Computed values

[PBE] CdHgS2 [P3m1], P3m1 ordered phase, 17% dissimilar pairs (remark: doubtful: it includes the strain energy of another functional's geometry): E − E(P3m1 order, 33% unlike pairs) = -0.792 meV/atom
[PBEsol] YAlN2 [P-6m2] (remark: without LO-TO splitting): ω_max(Γ) = 651 cm-1
[PET-MAD-S 1.6 (machine-learned potential)] B2 MgSc [Pm-3m], +2% uniaxial strain along [110] (remark: without LO-TO splitting): ω_max(Γ) = 277 cm-1
[PBE+D3(BJ)] PtSSe [C2/m], ε_[001] = -1.5%, uniaxial: elastic strain energy = 1.863 meV/atom, uniaxial tensile stress (negative in compression) = -2.134 GPa
[PBEsol] Sr3LaSi8 [R32]: formation enthalpy = -0.47 eV atom⁻¹
[SevenNet-l3i5 (machine-learned potential)] TiYTa2O8 [C2]: cell volume per atom = 11.9 Å^3/atom
[PBEsol] LaRu3As2 [P6/mmm]: DOS within ~0.2 eV of EF = 0.660 states/eV per atom
[r2SCAN] MnMoP2 [P-3m1]: net magnetic moment μ = 0.51 Bohr magnetons per atom
[LDA] BaCaRu2O6 [Imm2], lattice fixed to that of BaSrRu2O6: DOS within ~0.2 eV of EF = 0.848 states/eV per atom, spin polarization near the Fermi level = 9.54 %, maximum local spin moment = 0.426 Bohr magnetons
[r2SCAN] Li2BaTa2O7 [I4/mmm], ε_[110] = -0.75%, uniaxial: unit-cell parameter a = 3.982 Å, c-axis lattice parameter = 18.20 Å, ρ = 7.195 g/cm³, mean NN distance = 2.044 Å, min. Ta–1NN distance = 1.865 Å, longest Ta–neighbour distance in the first coordination sphere = 2.167 Å
[PET-OMAD-S (machine-learned potential)] Al2NP [P3m1]: formation enthalpy = -0.71 eV atom⁻¹
[r2SCAN] inverse trirutile Cr2TeO6 (remark: not the ground state): net magnetic moment μ = 0.67 Bohr magnetons per atom
[rSCAN] Ta3Al3C5 [P63/mmc] (remark: doubtful: it includes the strain energy of another functional's geometry): formation enthalpy = -0.44 eV atom⁻¹
[PBEsol] TiSi3O8 [Fmm2] (remark: doubtful): conduction-band effective mass = 5.79 m0
[PBEsol] InF3 [R-3c] (remark: doubtful): unit-cell parameter a = 5.345 Å, c-axis lattice parameter = 14.56 Å; vs experiment: a = 5.41, c = 14.377 Å (diffraction)
[r2SCAN] Rb2CaCoF6 [P4/mmm]: computed band gap on the k-point mesh, which may exceed the true gap (0 if below 0.1 eV) = 1.46 eV
[PBE0@PBE] WMo2S4Se2 [P3m1], ε_[1-100] = +1.5%, uniaxial: computed bandgap = 1.71 eV
[PET-OMat-S (machine-learned potential)] MoRuSe2Te2 [P2/m]: Hill shear modulus = 54.58 GPa, modulus of elasticity (Hill average) = 137.2 GPa
[LDA] PtNiSi2 [Pmn21]: DOS within ~0.2 eV of EF = 0.270 states/eV per atom
[r2SCAN] Sr2FeSnO6 [P4/mmm]: maximum local spin moment = 3.391 Bohr magnetons
[SevenNet-l3i5 (machine-learned potential)] HfZr2Ti2N5 [R-3m], (0001) biaxial strain, ε = -1.6%: elastic strain energy = 7.076 meV/atom, average in-plane stress (tensile positive) = -6.423 GPa
[LDA] Ba2PbP2 [P-4m2]: formation enthalpy = -0.62 eV atom⁻¹
[LDA] rock salt ZrC [Fm-3m]: cell volume per atom = 12.4 Å^3/atom; vs experiment: volume 12.98 Å³/atom (298 K, diffraction)
[HSE06] HgZnS2 [P3m1], at 8 GPa: computed min. direct gap = 0.797 eV